Calculated properties

AlB2-type manganese diboride by HSE06 hybrid DFT → lattice constant a 3.030 Å, lattice constant c 3.126 Å [measured: a = 3.007, c = 3.037 Å (AlB2 type)]
B2 RuGa by revTPSS → lattice constant a 2.990 Å [measured: a = 3.01 Å (diffraction)]
Ni2Si (space group Pnma) by DFT-LDA → lattice constant a 4.872 Å, lattice constant b 3.664 Å, lattice constant c 6.940 Å [measured: a = 5.009 Å (powder, X-ray diffraction, on the paper's own axes)]
marcasite-type ruthenium diantimonide (space group Pnnm, No. 58) by BEEF-vdW → lattice constant a 6.054 Å, lattice constant b 6.797 Å, lattice constant c 3.244 Å [measured: a = 5.951, b = 6.674, c = 3.179 Å (diffraction, on the paper's own axes)]
Heusler Pd2HfIn by r²SCANh → lattice constant a 6.535 Å [measured: a = 6.53 Å (L2_1 Heusler, polycrystal, powder XRD)]
Ba4 Ga5 Li1 Se12 (space group P-421c, No. 114) by HSEsol → lattice constant a 13.555 Å, lattice constant c 6.481 Å [measured: a = 13.591, c = 6.515 Å (93 K, diffraction)]
hexavanadium tridecaoxide (space group C2/m, No. 12) by MS2 → lattice constant a 11.888 Å, lattice constant b 3.668 Å, lattice constant c 10.117 Å, cell angle β 100.76 degrees [measured: a = 11.922, b = 3.68, c = 10.138 Å (on the paper's own axes)]
2-manganese tetraphosphide by vdW-DF3-opt2 → lattice constant a 5.103 Å, lattice constant b 5.817 Å, lattice constant c 5.850 Å, cell angle α 107.29 degrees, cell angle β 115.92 degrees, cell angle γ 93.91 degrees [measured: a = 5.861, b = 5.104, c = 5.836 Å (diffraction, on the paper's own axes)]
Eu1 Ge1 K2 Se5 (space group P21/c, No. 14) by DFT (PBEsol) → lattice constant a 11.773 Å, lattice constant b 9.873 Å, lattice constant c 8.732 Å, cell angle β 89.74 degrees
B2 cesium chloride by vdW-DF2 → lattice constant a 4.214 Å [measured: a = 4.12 Å (cubic CsCl type, quoted experimental value)]
Al20 La1 Ti2 (space group Fd-3m, No. 227) by r²SCANh → lattice constant a 14.636 Å [measured: a = 14.771 Å (298 K, diffraction)]
β-selenium tetrachloride by r²SCANh → lattice constant a 16.868 Å, lattice constant b 10.068 Å, lattice constant c 15.285 Å, cell angle β 116.80 degrees
Ag2 K1 P1 S4 (space group I-42m, No. 121) by LAK → lattice constant a 6.748 Å, lattice constant c 8.359 Å [measured: a = 6.598, c = 8.155 Å (single crystal, 293 K, single-crystal X-ray diffraction)]
cubic indium oxide by r²SCAN+D3 → lattice constant a 10.132 Å [measured: a = 10.118 Å (bcc cubic)]
Ba3 Cs2 O14 P4 (space group P212121, No. 19) by DFT (PBE) → lattice constant a 9.062 Å, lattice constant b 9.881 Å, lattice constant c 18.965 Å [measured: a = 9.017, b = 9.606, c = 18.689 Å (296 K, diffraction, on the paper's own axes)]
vacancy-ordered double perovskite Cs2TeBr6 (space group Fm-3m) by PBE+D3 → lattice constant a 10.975 Å [measured: a = 10.873 Å (diffraction)]
OsSe2 (space group Pa-3) by RPBE → lattice constant a 6.043 Å [measured: a = 5.945 Å (pyrite type)]
fluorite-type lanthanum dihydride by AM05 → lattice constant a 5.606 Å [measured: a = 5.663 Å]
Au1 Cd1 Cs1 S2 (space group Cmme, No. 67) by HSE06 hybrid DFT → lattice constant a 6.802 Å, lattice constant b 14.209 Å, lattice constant c 6.153 Å [measured: a = 6.583, b = 14.055, c = 6.037 Å (diffraction, on the paper's own axes)]
B4 Cr3 (space group Immm, No. 71) by BLYP → lattice constant a 2.955 Å, lattice constant b 2.977 Å, lattice constant c 13.101 Å [measured: a = 2.952, b = 2.986, c = 13.02 Å (diffraction, on the paper's own axes)]
chalcopyrite copper indium telluride by r2SCAN meta-GGA → lattice constant a 6.249 Å, lattice constant c 12.477 Å [measured: a = 6.17 Å (298 K)]
arsenic triiodide (space group R-3, No. 148) by DFT (PBEsol) (remark: it relaxed far from the starting structure) → lattice constant a 7.080 Å, lattice constant c 20.170 Å [measured: a = 7.208 Å (BiI3 type)]
rock salt europium sulfide by BEEF-vdW → lattice constant a 5.947 Å [measured: a = 5.968 Å (fcc, 298 K)]
FeB-type zirconium monosilicide by optB86b-vdW → lattice constant a 6.998 Å, lattice constant b 3.788 Å, lattice constant c 5.307 Å [measured: a = 6.968, b = 3.778, c = 5.291 Å (diffraction, on the paper's own axes)]
tetragonal silver gallium sulfide by r²SCAN-L → lattice constant a 5.792 Å, lattice constant c 10.370 Å [measured: a = 5.755 Å]
α-copper(I) thiocyanate by vdW-DF3-opt2 → lattice constant a 6.566 Å, lattice constant b 11.004 Å, lattice constant c 7.129 Å [measured: a = 6.662, b = 10.994, c = 7.224 Å (diffraction, on the paper's own axes)]
Cs3 Cu2 I5 (space group Pnma, No. 62) by vdW-DF3-opt2 → lattice constant a 10.057 Å, lattice constant b 11.536 Å, lattice constant c 14.108 Å [measured: a = 10.174, b = 11.653, c = 14.362 Å (diffraction, on the paper's own axes)]
Zn2Mo3O8 (space group P63mc) by revPBE → lattice constant a 5.838 Å, lattice constant c 10.170 Å [measured: a = 5.784 Å (hexagonal layered Mo3O8 type, powder XRD)]
wolframite-type magnesium molybdate (space group P2/c, No. 13) by PBE+D3 → lattice constant a 4.701 Å, lattice constant b 5.720 Å, lattice constant c 4.900 Å, cell angle β 90.01 degrees
tetragonal WSi2 (space group I4/mmm) by r²SCANh → lattice constant a 3.204 Å, lattice constant c 7.787 Å [measured: a = 3.211, c = 7.829 Å (C11, tetragonal)]
thallium arsenic selenide (space group R3m, No. 160) by revTPSS → lattice constant a 9.923 Å, lattice constant c 7.046 Å [measured: a = 9.8, c = 7.08 Å]
Cs2SO4 (space group Pnma) by RPBE → lattice constant a 9.018 Å, lattice constant b 6.451 Å, lattice constant c 11.570 Å [measured: a = 6.26 Å (oP28, on the paper's own axes)]